Computed values

In experiments on PtCo (P4/mmm), the ordered moment is 1.7 μB (for Co, on a powder). Within HSE, fct PtCo is found to have a density of states within about 0.4 eV of the Fermi energy of 0.441 states/eV per atom, a near-EF spin polarization of -47.64 % and a maximum site-projected spin moment of 2.391 Bohr magnetons. Within HSE, Ni3W (Pm-3n) is found to have a density of states within about 0.4 eV of the Fermi energy of 0.354 states/eV per atom, an arithmetic mean of the Voigt and Reuss shear moduli of 76.03 GPa, a VRH Young's modulus of 208.6 GPa, an elastic modulus C11 of 514.9 GPa, an elastic modulus C12 of 149.0 GPa and an elastic modulus C44 of 38.24 GPa. Within HSE12s, a neutral magnesium vacancy in Al2Ga2Mg (I4/mmm) (45-atom cell) is found to have a density of states within about 0.4 eV of the Fermi energy of 0.256 states/eV per atom. Within GGA-PBEsol, MgLaAg (P-62m) is found to have a density of states within about 0.4 eV of the Fermi energy of 0.963 states/eV per atom. Tin substituting for aluminum (site 2 of 5) in Al5Ni2Pt2Ru (P4mm) (10% Sn) was studied in GGA-PBEsol, where its density of states within about 0.4 eV of the Fermi energy equals 0.393 states/eV per atom. SnPd8 (I4/mmm) was studied in r²SCAN, where its density of states within about 0.4 eV of the Fermi energy equals 0.961 states/eV per atom. Mo4Ti4C3N5 (P3m1) was studied in HSE12s, where its density of states within about 0.4 eV of the Fermi energy equals 0.388 states/eV per atom. Within SOGGA, silver substituting for palladium (next to 8 Pd and 4 Te) in Au2Pd5Te (C2/m) (1 in 20) is found to have a density of states within about 0.4 eV of the Fermi energy of 0.596 states/eV per atom. Nitrogen substituting for sulfur (site 1 of 3) in W3NbS3Se5 (P3m1) (1 in 9) was studied in GFN1-xTB (tight binding), where its density of states within about 0.4 eV of the Fermi energy equals 0.447 states/eV per atom. Within r²SCAN, a neutral scandium vacancy (site 3 of 3) in Zn4Sc3La (P4/mmm) (32-atom cell) is found to have a density of states within about 0.4 eV of the Fermi energy of 0.878 states/eV per atom. Lead substituting for indium in InPd2Zr3 (P4/mmm) (1 in 4) was studied in HISS, where its density of states within about 0.4 eV of the Fermi energy equals 0.614 states/eV per atom. Within vdW-DF2, Cu substituting for Pd in Pd3Se8 (R-3) (1 in 9) is found to have a density of states within about 0.4 eV of the Fermi energy of 0.555 states/eV per atom. Within GGA-PBEsol, AuURbSe3 (Cmcm) is found to have a density of states within about 0.4 eV of the Fermi energy of 1.017 states/eV per atom, a near-EF spin polarization of 99.15 % and a maximum site-projected spin moment of 1.918 Bohr magnetons. Zinc substituting for gallium (next to 1 Au and 2 Ga) in Ga4Au2Sc3 (C2/m) (1 in 16) was studied in DFT-LDA, where its density of states within about 0.4 eV of the Fermi energy equals 0.507 states/eV per atom. Palladium substituting for titanium in Ti2CaO4 (Cmcm) (1 in 12) was studied in r²SCAN, where its density of states within about 0.4 eV of the Fermi energy equals 0.373 states/eV per atom. A neutral gold-on-zirconium antisite in Au6ZrMg (C2/m) (32-atom cell) was studied in HISS, where its density of states within about 0.4 eV of the Fermi energy equals 0.288 states/eV per atom.